rock-salt HfC (Fm-3m) / GGA-PBE (remark: without LO-TO splitting) / highest phonon wavenumber at q = 0 (without LO–TO splitting) 425 cm-1
titanium tungsten ruthenium carbide (TiWRuC) (P-6m2) / PET-MAD-S 1.6 (machine-learned potential) (remark: without LO-TO splitting) / highest phonon wavenumber at q = 0 (without LO–TO splitting) 667 cm-1
Ta-W-Mo compound TaWMo<sub>2</sub> (Cmm2) / PET-OMAD-S (machine-learned potential) (remark: without LO-TO splitting) / highest phonon wavenumber at q = 0 (without LO–TO splitting) 243 cm-1
Tl (P6<sub>3</sub>/mmc) / GGA-PBEsol (remark: without LO-TO splitting) / highest phonon wavenumber at q = 0 (without LO–TO splitting) 88 cm-1
AlWMoNi (F-43m) / r²SCAN (remark: without LO-TO splitting) / highest phonon wavenumber at q = 0 (without LO–TO splitting) 316 cm-1
powellite (CaMoO<sub>4</sub>) / GGA-PBEsol (remark: without LO-TO splitting) / highest phonon wavenumber at q = 0 (without LO–TO splitting) 873 cm-1 [expt.: highest zone-centre phonon 877 cm⁻¹ (Raman spectroscopy)]
La-Cu compound LaCu<sub>2</sub> (P6/mmm) / GGA-PBEsol (remark: without LO-TO splitting) / highest phonon wavenumber at q = 0 (without LO–TO splitting) 191 cm-1
blue gold (AuIn<sub>2</sub>), at 4 GPa / GGA-PBEsol (remark: without LO-TO splitting) / highest phonon wavenumber at q = 0 (without LO–TO splitting) 136 cm-1
cubic K<sub>3</sub>Bi / GGA-PBEsol (remark: without LO-TO splitting) / highest phonon wavenumber at q = 0 (without LO–TO splitting) 112 cm-1
sodium tin arsenide (NaSnAs) (P6<sub>3</sub>mc) / LDA (remark: without LO-TO splitting) / highest phonon wavenumber at q = 0 (without LO–TO splitting) 225 cm-1
half-Heusler TiNiGe / GGA-PBEsol (remark: without LO-TO splitting) / highest phonon wavenumber at q = 0 (without LO–TO splitting) 289 cm-1
chalcopyrite LiInTe2 (I-42d) / GGA-PBEsol (remark: without LO-TO splitting) / highest phonon wavenumber at q = 0 (without LO–TO splitting) 328 cm-1
Al2PAs (I-42d) / LDA (remark: without LO-TO splitting) / highest phonon wavenumber at q = 0 (without LO–TO splitting) 430 cm-1
lead titanium sulfide (PbTiS<sub>3</sub>) (P4mm) / GGA-PBEsol (remark: without LO-TO splitting) / highest phonon wavenumber at q = 0 (without LO–TO splitting) 462 cm-1
AuCu3-type ScGa<sub>3</sub>, -0.75% biaxial strain in the (111) plane / GGA-PBE (remark: without LO-TO splitting) / highest phonon wavenumber at q = 0 (without LO–TO splitting) 244 cm-1
tantalum lutetium sulfide (TaLuS<sub>2</sub>) (P-6m2) / PET-OMat-S (machine-learned potential) (remark: without LO-TO splitting) / highest phonon wavenumber at q = 0 (without LO–TO splitting) 371 cm-1
TaWCu2 (Fm-3m) / PET-MAD-S 1.6 (machine-learned potential) (remark: without LO-TO splitting) / highest phonon wavenumber at q = 0 (without LO–TO splitting) 172 cm-1
ordered Ta<sub>0.5</sub>Nb<sub>0.5</sub>Mo (P2/m) / GGA-PBEsol (remark: without LO-TO splitting) / highest phonon wavenumber at q = 0 (without LO–TO splitting) 242 cm-1
strontium cadmium germanide (SrCd<sub>2</sub>Ge<sub>2</sub>) (I4/mmm) / PET-OMAD-S (machine-learned potential) (remark: without LO-TO splitting) / highest phonon wavenumber at q = 0 (without LO–TO splitting) 216 cm-1
Mo-Pd compound MoPd<sub>3</sub> (I4/mmm) / GGA-PBEsol (remark: without LO-TO splitting) / highest phonon wavenumber at q = 0 (without LO–TO splitting) 226 cm-1
alpha-LiAlO<sub>2</sub> (R-3m), -4.5% uniaxial strain along [0001] / PET-OMat-S (machine-learned potential) (remark: without LO-TO splitting) / highest phonon wavenumber at q = 0 (without LO–TO splitting) 717 cm-1
hcp Mg (P63/mmc), +1.5% biaxial strain in the (0001) plane, other dimensions held / GGA-PBEsol (remark: without LO-TO splitting) / highest phonon wavenumber at q = 0 (without LO–TO splitting) 248 cm-1 [expt.: unstrained Mg (hcp, P63/mmc): highest zone-centre phonon 7.23 THz (290 K, Γ3+ mode, from force-constant fit to measured phonon data)]
rock salt CaS / GGA-PBEsol (remark: without LO-TO splitting) / highest phonon wavenumber at q = 0 (without LO–TO splitting) 231 cm-1 [expt.: highest zone-centre phonon 229 cm⁻¹ (single crystal, infrared reflection)]
tantalum vanadium molybdenum phosphide (TaVMoP<sub>3</sub>) (P-6) / PET-OMAD-S (machine-learned potential) (remark: without LO-TO splitting) / highest phonon wavenumber at q = 0 (without LO–TO splitting) 404 cm-1
Pb2SnSTe2 (P-3m1) / LDA (remark: without LO-TO splitting) / highest phonon wavenumber at q = 0 (without LO–TO splitting) 184 cm-1
beta′-AuZn / GGA-PBE (remark: without LO-TO splitting) / highest phonon wavenumber at q = 0 (without LO–TO splitting) 153 cm-1
InAl<sub>2</sub>P<sub>2</sub>As (I-4m2) / GGA-PBEsol (remark: without LO-TO splitting) / highest phonon wavenumber at q = 0 (without LO–TO splitting) 418 cm-1
GaAl<sub>2</sub>SbAs<sub>2</sub> (I-4m2) / GGA-PBE (remark: without LO-TO splitting) / highest phonon wavenumber at q = 0 (without LO–TO splitting) 359 cm-1
thortveitite (Sc<sub>2</sub>Si<sub>2</sub>O<sub>7</sub>) / PET-OMAD-S (machine-learned potential) (remark: without LO-TO splitting) / highest phonon wavenumber at q = 0 (without LO–TO splitting) 1128 cm-1
TiTaW2 (P4mm) / SevenNet-0 (machine-learned potential) (remark: without LO-TO splitting) / highest phonon wavenumber at q = 0 (without LO–TO splitting) 217 cm-1
Cu3Au-type Pt<sub>3</sub>Pb / LDA (remark: without LO-TO splitting) / highest phonon wavenumber at q = 0 (without LO–TO splitting) 162 cm-1
CsCl-type ScCu / GGA-PBEsol (remark: without LO-TO splitting) / highest phonon wavenumber at q = 0 (without LO–TO splitting) 194 cm-1